DFT results

Calculations on Ti₂Nb₈Te₃Se₁₃ (No. 156) with r2SCAN (remark: the magnetic order is undecided) yield a maximum atomic magnetic moment μ_max of 0.84 μ_B, a magnetization of 0.00 T, a spin polarization ratio at the Fermi energy (absolute value) of 0.00 % and an energy advantage of parallel spin alignment over the best alternative arrangement of -2 meV per magnetic atom.
With r2SCAN, we obtain for MnFeSb (No. 186) a maximum atomic magnetic moment μ_max of 3.73 μ_B, a magnetization of 0.00 T, a spin polarization ratio at the Fermi energy (absolute value) of 0.00 % and an energy advantage of parallel spin alignment over the best alternative arrangement of -112.6 meV per magnetic atom.
With r2SCAN+rVV10, we obtain for La₂ZnNiS₆ (No. 7) a maximum atomic magnetic moment μ_max of 1.43 μ_B, a magnetization of 0.03 T and an energy advantage of parallel spin alignment over the best alternative arrangement of -16 meV per magnetic atom.
With r2SCAN+U, we obtain for Mn₂GeWO₆ (No. 1) a maximum atomic magnetic moment μ_max of 4.17 μ_B, a magnetization of 0.00 T and an energy advantage of parallel spin alignment over the best alternative arrangement of -59 meV per magnetic atom.
With r2SCAN, we obtain for CrGeO₃(OH) (No. 9) a maximum atomic magnetic moment μ_max of 2.33 μ_B, a magnetization of 0.00 T and an energy advantage of parallel spin alignment over the best alternative arrangement of -11 meV per magnetic atom.
With r2SCAN, we obtain for Fe₂MnGe (No. 123) a maximum atomic magnetic moment μ_max of 2.84 μ_B, a magnetization of 1.76 T, a spin polarization ratio at the Fermi energy (absolute value) of 24 % and an energy advantage of parallel spin alignment over the best alternative arrangement of 45 meV per magnetic atom. In experiments on Fe2MnGe (alloy, P63/mmc), the saturation moment per atom is 1.275 μB (10 K, SQUID magnetometry up to 5 T).
Calculations on NiCuAuSe (No. 71) with r2SCAN+rVV10 yield a maximum atomic magnetic moment μ_max of 0.61 μ_B, a magnetization of 0.00 T, a spin polarization ratio at the Fermi energy (absolute value) of 0.00 % and an energy advantage of parallel spin alignment over the best alternative arrangement of -22 meV per magnetic atom.
With r2SCAN, we obtain for V₂CrMn₄Ga (No. 139) a maximum atomic magnetic moment μ_max of 3.31 μ_B, a magnetization of 0.53 T and a spin polarization ratio at the Fermi energy (absolute value) of 96 %.
With r2SCAN, we obtain for La₃B₂ (No. 11) a maximum atomic magnetic moment μ_max of 0.06 μ_B, a magnetization of 0.00 T and a spin polarization ratio at the Fermi energy (absolute value) of 0.00 %.
Calculations on Mn11Pb2As6 (P-3m1) with r2SCAN yield a maximum atomic magnetic moment μ_max of 4.30 μ_B, a magnetization of 0.00 T, a spin polarization ratio at the Fermi energy (absolute value) of 0.00 % and an energy advantage of parallel spin alignment over the best alternative arrangement of -262 meV per magnetic atom.
Calculations on NaCrP₂S₆ (No. 43) with r2SCAN yield a maximum atomic magnetic moment μ_max of 2.72 μ_B, a magnetization of 0.15 T and an energy advantage of parallel spin alignment over the best alternative arrangement of 2 meV per magnetic atom.
With r2SCAN, we obtain for ZrNb₃Fe₈ (No. 122) a maximum atomic magnetic moment μ_max of 2.50 μ_B, a magnetization of 1.16 T, a spin polarization ratio at the Fermi energy (absolute value) of 26 % and an energy advantage of parallel spin alignment over the best alternative arrangement of 52 meV per magnetic atom.
Calculations on Ag₂CrCO₂F₆ (No. 2) with r2SCAN (remark: the magnetic order is undecided) yield a maximum atomic magnetic moment μ_max of 1.71 μ_B and a magnetization of 0.13 T.
Calculations on Cr₂VO₅ (No. 13) with r2SCAN+U yield a maximum atomic magnetic moment μ_max of 2.40 μ_B, a magnetization of 0.00 T and an energy advantage of parallel spin alignment over the best alternative arrangement of -4 meV per magnetic atom.
Calculations on TlWO₃ (No. 88) with r2SCAN+U yield a maximum atomic magnetic moment μ_max of 0.43 μ_B, a magnetization of 0.14 T, a spin polarization ratio at the Fermi energy (absolute value) of 71 % and an energy advantage of parallel spin alignment over the best alternative arrangement of 23 meV per magnetic atom.
Calculations on AgCrVO₄ (No. 129) with r2SCAN+U yield a maximum atomic magnetic moment μ_max of 2.19 μ_B, a magnetization of 0.00 T and an energy advantage of parallel spin alignment over the best alternative arrangement of -44 meV per magnetic atom.
Calculations on Cu2C (P-3m1) with r2SCAN (remark: the magnetic order is undecided) yield a maximum atomic magnetic moment μ_max of 0.12 μ_B, a magnetization of 0.01 T and a spin polarization ratio at the Fermi energy (absolute value) of 5 %.
Calculations on Sc₄Fe₂NiBe (No. 166) with r2SCAN yield a maximum atomic magnetic moment μ_max of 2.44 μ_B, a magnetization of 0.23 T, a spin polarization ratio at the Fermi energy (absolute value) of 39 % and an energy advantage of parallel spin alignment over the best alternative arrangement of 25 meV per magnetic atom.
Calculations on CrNiC (No. 166) with r2SCAN yield a maximum atomic magnetic moment μ_max of 1.23 μ_B, a magnetization of 0.00 T, a spin polarization ratio at the Fermi energy (absolute value) of 0.00 % and an energy advantage of parallel spin alignment over the best alternative arrangement of -12 meV per magnetic atom.
Calculations on CoNi₅Si₃ (No. 38) with r2SCAN (remark: the magnetic order is undecided) yield a maximum atomic magnetic moment μ_max of 1.01 μ_B, a magnetization of 0.10 T, a spin polarization ratio at the Fermi energy (absolute value) of 1 % and an energy advantage of parallel spin alignment over the best alternative arrangement of 3 meV per magnetic atom.
With r2SCAN, we obtain for CoS (P63mc) a maximum atomic magnetic moment μ_max of 2.18 μ_B, a magnetization of 0.00 T and an energy advantage of parallel spin alignment over the best alternative arrangement of -196 meV per magnetic atom.
Calculations on Zr₃Co₃Ge₂P (No. 189) with r2SCAN yield a maximum atomic magnetic moment μ_max of 1.32 μ_B, a magnetization of 0.00 T, a spin polarization ratio at the Fermi energy (absolute value) of 0.00 % and an energy advantage of parallel spin alignment over the best alternative arrangement of -37 meV per magnetic atom.
Calculations on Lu2NiO4 (P-1) with r2SCAN+U yield a maximum atomic magnetic moment μ_max of 1.68 μ_B, a magnetization of 0.00 T and an energy advantage of parallel spin alignment over the best alternative arrangement of -34 meV per magnetic atom.
Calculations on Cu₂₀Fe₂O₁₃ (No. 166) with r2SCAN+U yield a maximum atomic magnetic moment μ_max of 3.98 μ_B, a magnetization of 0.00 T and an energy advantage of parallel spin alignment over the best alternative arrangement of -8 meV per magnetic atom.
With r2SCAN+rVV10, we obtain for CoPtGa2Te6 (P-3m1) (remark: the magnetic order is undecided) a maximum atomic magnetic moment μ_max of 0.72 μ_B, a magnetization of 0.02 T, a spin polarization ratio at the Fermi energy (absolute value) of 64 % and an energy advantage of parallel spin alignment over the best alternative arrangement of 0.0 meV per magnetic atom.
With HSE06, we obtain for CuNi2O3 (Ama2) a maximum atomic magnetic moment μ_max of 1.66 μ_B and a magnetization of 0.00 T.
With r2SCAN+rVV10, we obtain for Tl₄ScOsO₄F₄ (No. 65) a maximum atomic magnetic moment μ_max of 1.25 μ_B, a magnetization of 0.00 T and an energy advantage of parallel spin alignment over the best alternative arrangement of -45 meV per magnetic atom.
With r2SCAN+rVV10, we obtain for Nb₃VSe₈ (No. 160) (remark: the magnetic order is undecided) a maximum atomic magnetic moment μ_max of 1.49 μ_B, a magnetization of 0.17 T, a spin polarization ratio at the Fermi energy (absolute value) of 58 % and an energy advantage of parallel spin alignment over the best alternative arrangement of 0.0 meV per magnetic atom.
With r2SCAN+rVV10, we obtain for NiSi₂Se₅F (No. 7) a maximum atomic magnetic moment μ_max of 1.04 μ_B, a magnetization of 0.00 T and an energy advantage of parallel spin alignment over the best alternative arrangement of -81 meV per magnetic atom.
With r2SCAN, we obtain for LaMn₂Ge₂H (No. 107) a maximum atomic magnetic moment μ_max of 3.54 μ_B, a magnetization of 0.00 T, a spin polarization ratio at the Fermi energy (absolute value) of 0.00 % and an energy advantage of parallel spin alignment over the best alternative arrangement of -187 meV per magnetic atom.
With r2SCAN, we obtain for LiMgCr₆GaC₃ (No. 10) a maximum atomic magnetic moment μ_max of 1.95 μ_B, a magnetization of 0.00 T and a spin polarization ratio at the Fermi energy (absolute value) of 0.00 %.
With r2SCAN+rVV10, we obtain for Y₂CoSe₄ (No. 227) a maximum atomic magnetic moment μ_max of 2.45 μ_B, a magnetization of 0.00 T and an energy advantage of parallel spin alignment over the best alternative arrangement of -16.3 meV per magnetic atom.